At the PBEsol level, FrLiHgTe2 (I-4m2) (remark: doubtful) shows a static dielectric constant κ of 14.3.

At the HSE06 level, SrBiBS₄ (C2/m, No. 12) shows a computed band-gap energy of 2.56 eV.

At the r2SCAN+rVV10 level, zirconium vanadium chromium germanide (Zr₂VCrGe₂) (Immm, No. 71) (remark: doubtful: the cell and its end members may not have kept one structure) shows an energy of mixing ΔE_mix (reference states: ZrVGe and ZrCrGe, both in space group I4/mmm) of -83.60 meV atom⁻¹.

According to HSE06, AgCuHgSiS₄ (I4̄, No. 82) has a computed lowest direct bandgap of 1.558 eV.

At the MACE-MPA-0 (machine-learned potential) level, vanadium selenide (VSe₄) (P4/mcc, No. 124) shows a heat of formation of -0.38 eV per atom.

At the PBEsol level, TiPd₇ intermetallic (Fm3̄m, No. 225) shows a heat of formation of -0.33 eV per atom.

At the LDA level, MgCd5 (P-62m) shows a mean density of states in a window of roughly ±0.2 eV centred on E_F of 0.244 states/eV per atom.

At the HSE06 level, Al3P2Sb (I-4m2) (+2% biaxial strain in the (001) plane) shows a computed band-gap energy of 1.73 eV.

At the sX-LDA level, potassium calcium zirconium sulfide (K₂CaZrS₄) (P2/m, No. 10) shows a computed band-gap energy of 1.60 eV.

According to HSE06, barium strontium oxide (Ba₂SrO₃) (Immm, No. 71) (+3% uniaxial strain along [010]) has a computed lowest direct bandgap of 3.798 eV.

According to PBEsol, NbPtAl₂ intermetallic (P4/mmm, No. 123) (-1.5% uniaxial strain along [001]) (remark: without LO-TO splitting) has a maximum zone-center phonon frequency (no LO-TO splitting) of 343 cm⁻¹.

According to PBEsol, Mg2Hg2TeSe3 (Fmm2) has a heat of formation of -0.63 eV per atom.

According to r²SCAN, Cd₄Se₃Te (Pmmm, No. 47) has a mean density of states in a window of roughly ±0.2 eV centred on E_F of 0.175 states/eV per atom.

According to PBEsol, calcium silver cadmium silicide (CaAgCdSi₂) (I4̄m2, No. 119) has a mean density of states in a window of roughly ±0.2 eV centred on E_F of 0.189 states/eV per atom, an arithmetic mean of the Voigt and Reuss shear moduli of 43.56 GPa, a VRH Young's modulus of 110.2 GPa, a C11 of 134.1 GPa, a C12 of 37.92 GPa and a C13 of 52.00 GPa.

At the PBEsol level, Sr₂SeTe (R3̄m, No. 166) (remark: without LO-TO splitting) shows a maximum zone-center phonon frequency (no LO-TO splitting) of 157 cm⁻¹.

At the r2SCAN+rVV10 level, Ir2Cu2Pd (R-3m) shows a volume per atom of 13.3 Å3/atom.

At the PBEsol level, Sn₂Ge₃C (Cm, No. 8) shows a polycrystalline transverse sound velocity of 2.799 km s⁻¹ and a θ_D^el of 330.4 K.

According to LDA, Cd4SSe3 (Pm) (+0.8% biaxial strain in the (001) plane) has a volume per atom of 26.7 Å3/atom.

At the r²SCAN level, manganese chromium tin oxide (MnCr₂SnO₆) (R3, No. 146) shows a lowest zone-centre optic mode frequency (negative when imaginary) of 164.4 cm⁻¹.

Experimentally, Mo (Im-3m) has a product of resistivity and mean free path of 7.7 10⁻¹⁶ Ω m² (film, 295 K, by Fuchs' model, Fuchs-Sondheimer fit of resistivity against thickness). Experimentally, unstrained Mo (Im-3m) has a plasma energy of 7.2 eV (295 K, Drude fit), a plasma energy of 7.46 eV (Drude fit by eye to infrared optical constants) and a plasma energy of 7.5 eV. According to PBEsol, body-centered cubic Mo (+1.6% biaxial strain in the (111) plane) has a mean density of states in a window of roughly ±0.2 eV centred on E_F of 0.623 states/eV per atom, an average Fermi velocity of 7.881 10⁵ m/s, a polarization-averaged intraband plasma energy of 8.635 eV, an ω_p (basal plane) of 8.642 eV, an unscreened plasma frequency along c of 8.621 eV and a direction-averaged resistivity scaling figure of merit (ρ_0λ) of 6.005 10⁻¹⁶ Ω m².

At the r²SCAN level, molybdenum tin phosphide (Mo₂SnP) (Pmn2₁, No. 31) shows a volume per atom of 16.9 Å3/atom.

At the TASK level, strontium zinc oxide (SrZn₂O₃) (Immm, No. 71) shows a harmonic mean of the directional hole effective masses of 1.085 m_e.

At the BEEF-vdW level, Ti3V (Cmcm) shows a computed band-gap energy of 0.00 eV.

According to PBEsol, NaGaAsH (P3m1, No. 156) has a volume per atom of 18.3 Å3/atom.

According to r²SCAN, InAl₃P₂As₂ (Cmm2, No. 35) has a volume per atom of 22.9 Å3/atom.

According to LDA, AgBO₂ (I4̄2d, No. 122) has a volume per atom of 8.9 Å3/atom.

According to HSE06, Ba₂NiCu intermetallic (Amm2, No. 38) has a computed band-gap energy of 0.00 eV.

According to PET-OMat-S (machine-learned potential), Cd₃GeN (Pm3̄m, No. 221) has a longitudinal wave speed c_L in a polycrystal of 3.200 km s⁻¹, a polycrystalline transverse sound velocity of 0.793 km s⁻¹ and a θ_D^el of 99.59 K.

According to PBEsol, MoTiSiGe₃ (C2, No. 5) has a heat of formation of -0.40 eV per atom.

Experimentally, MoAl5 (phase not stated) has a density of 3.981 g/cm³ (X-ray). According to r²SCAN, MoAl₅ intermetallic (Amm2, No. 38) has a theoretical density of 4.146 g/cm3, a ⟨d_NN⟩ of 2.739 Å, a lattice constant a of 4.606 Å, a lattice parameter b of 2.805 Å, a c-axis length of 14.32 Å and an average distance from the Mo site to its 12 nearest neighbors of 2.781 Å.

At the SevenNet-l3i5 (machine-learned potential) level, Cu₂HgSiSeS₂Te (Cm, No. 8) (-1.5% uniaxial strain along [100], other dimensions held) (remark: without LO-TO splitting) shows a maximum zone-center phonon frequency (no LO-TO splitting) of 450 cm⁻¹.

At the PET-OMAD-S (machine-learned potential) level, Cd2HgZnS4 (Amm2) shows a volume per atom of 23.4 Å3/atom.